r2SCAN meta-GGA gives Hf₂NbSb [P4/mmm, tetragonal] a min. optical phonon freq. at Γ (imag. as negative) of 99.00 1/cm.
sX-LDA predicts that CaLa2Ga3 [P4/mmm] has an electronic density of states near the Fermi level (within about 0.2 eV) of 0.693 states/eV per atom.
HSE06 hybrid DFT predicts that TaTi₃C₂Si₂ [Pmm2, orthorhombic] has a formation enthalpy of -0.33 eV/atom.
DFT (PBEsol) gives TaW₂MoAs₄ [Amm2, orthorhombic] (fixed TaW₂MoP₄ cell) an e-ph coupling constant of 0.263 and an electron mean free path at room temperature of 9.248 nm.
HSE06 hybrid DFT gives Hf2NbRh6Zn3 [Immm] a volume per atom of 14.9 Å3/atom.
DFT (PBEsol) predicts that AlTaO4 [F-43m] (remark: without LO-TO splitting) has a highest Γ-point phonon frequency of 1045 1/cm.
BEEF-vdW predicts that CuAu2BiIn [P3m1] has a volume per atom of 22.6 Å3/atom.
r2SCAN+rVV10 predicts that SrPdAlSi₂ [I4̄m2, tetragonal] has a formation enthalpy of -0.64 eV/atom.
r2SCAN+SOC predicts that iron orthoniobate [Cmmm, orthorhombic] (remark: not the ground state) has a maximum atom-resolved spin moment of 4.135 μB and a magnitude of the largest atomic orbital magnetic moment of 0.013 μB.
DFT (PBEsol) gives CaGaTaO5 [C2/c] a hole eff. mass (directional harmonic avg.) of 2.258 m_0 and a highest Γ-point phonon frequency of the simulation cell of 892.2 1/cm.
PET-MAD-S 1.6 (machine-learned potential) predicts that CaPtN [P4₂/mmc, tetragonal] (+3% biaxial strain parallel to (110)) has a strain energy per atom of 8.677 meV atom⁻¹ and an average in-plane normal stress (+ tensile, − compressive) of 2.556 GPa.
DFT (PBEsol) predicts that BaCaOsO₆ [P3, trigonal] has a volume per atom of 12.9 Å3/atom.
HSE06 hybrid DFT predicts that InGaP₂ [Pmn2₁, orthorhombic] has a computed direct gap E_g,dir of 1.755 eV. Measurements on InGaP2 (alloy, F-43m) find a band gap of 1.9 eV (295 K).
rVV10 predicts that ZrV2S4Se2 [P-3m1] has a lattice parameter along the a axis of 3.507 Å, a cell parameter along the c axis of 17.57 Å, a theoretical density of 4.252 g cm⁻³, a mean distance to the closest neighbouring atom of 2.487 Å, a shortest V–X distance (X in the first shell) of 2.396 Å and a largest V–ligand distance in the first coordination shell of 2.575 Å.
optB88-vdW predicts that Ba₂AlSi₃ [Imm2, orthorhombic] has a formation enthalpy of -0.35 eV/atom.
rVV10 predicts that La₄AsPI₄ [C2/m, monoclinic] has a computed band gap of 0.00 eV.
HSE06 hybrid DFT gives Hf₂TiN [Immm, orthorhombic] a min. optical phonon freq. at Γ (imag. as negative) of 132.3 1/cm.
r2SCAN+D3(BJ) gives K₄SeSO₆ [P3m1, trigonal] a static dielectric constant κ of 7.5.
G0W0+BSE predicts that RbBaSrO6I [R3] has a ground-state direct-exciton binding energy of 1.377 eV and a refractive index at λ = 589 nm from the Bethe–Salpeter equation of 1.801.
r2SCAN meta-GGA gives Al2SbBi [I-42d] a bulk modulus K of 50 GPa.
DFT-LDA gives Y3Cu3SiGe2 [P-62m] a formation enthalpy of -0.71 eV/atom.
r2SCAN+D3(BJ)-ATM gives Sr₅CaO₆ [C2/m, monoclinic] a formation enthalpy of -3.06 eV/atom.
r2SCAN meta-GGA predicts that BaMgSi [P4/nmm, tetragonal] has a lattice parameter along the a axis of 4.650 Å, a cell parameter along the c axis of 7.862 Å, a theoretical density of 3.706 g cm⁻³ and a mean distance to the closest neighbouring atom of 3.031 Å. When it is measured, a = 4.61, c = 7.87 Å (anti-PbFCl type) and the density is 3.76 g/cm³ (anti-PbFCl type, from cell volume, X-ray).
HISS predicts that La₂InFeO₆ [R3̄, rhombohedral] (remark: not the ground state) has a computed band gap of 4.34 eV.
DFT (PBEsol) gives CdZn₅S₄Se₂ [P3m1, trigonal] (fixed MgZn₅S₄Se₂ cell) (remark: doubtful) a mean high-frequency relative permittivity of 6.668 and a zero-frequency electronic refractive index (directional average) of 2.582.
HSE06 hybrid DFT predicts that B-type Sc2O3 [C2/m] has a mean nearest-neighbour (NN) distance of scandium for a coordination number of 6 of 2.148 Å.
DFT (PBEsol) gives Ca2RhNiZn [Imm2] an electronic density of states near the Fermi level (within about 0.2 eV) of 0.454 states/eV per atom, an isotropic shear modulus μ (Hill approximation) of 33.51 GPa, a Young's modulus E in the Hill approximation of 87.62 GPa, a Voigt-Reuss-Hill Poisson ratio ν_VRH of 0.307, a longitudinal wave speed c_L in a polycrystal of 4.737 km s⁻¹ and a polycrystalline shear wave velocity of 2.498 km s⁻¹.
DFT (PBEsol) gives Be₂Zn₃SSe₄ [R3m, rhombohedral] (at 6 GPa) (remark: without LO-TO splitting) a highest Γ-point phonon frequency of 587 1/cm.
PBEsol+SOC gives HfPd₂Mn [I4/mmm, tetragonal] an electronic density of states near the Fermi level (within about 0.2 eV) of 0.780 states/eV per atom, a maximum atom-resolved spin moment of 3.466 μB and a magnitude of the largest atomic orbital magnetic moment of 0.023 μB.
r2SCAN meta-GGA predicts that Lu₂PdZnO₆ [R3̄, rhombohedral] has a computed band gap of 1.95 eV.
r2SCAN+rVV10 predicts that Ni2CuSn [I4/mmm] (-2% biaxial strain in the (001) plane) has a computed band gap of 0.00 eV.
GW (G0W0@HSE06) gives Mg₂AlNbO₆ [Fm3̄m, cubic] a threshold energy for strong absorption (10 per micrometer) of 5.243 eV, a reflectivity at 589 nm of 11.59 %, an optical constant n at 589 nm of 2.032, an extinction coefficient at 589 nm of 0.000, an optical constant n at 193 nm of 2.696 and an extinction coefficient at 193 nm of 1.701.